HfTa2C3 (Immm, #71), pH: 1 by a Pourbaix diagram (r²SCAN, with tabulated energies of ions and oxides) => aqueous decomposition free energy ΔG_pbx at 0.3 V and pH 1 2.49 eV/atom, fraction of non-O, non-H atoms dissolved or released as gas at pH 1 and 0.3 V 50 %, V(O-containing solid products)/V(parent) at pH 1, E = 0.3 V 1.7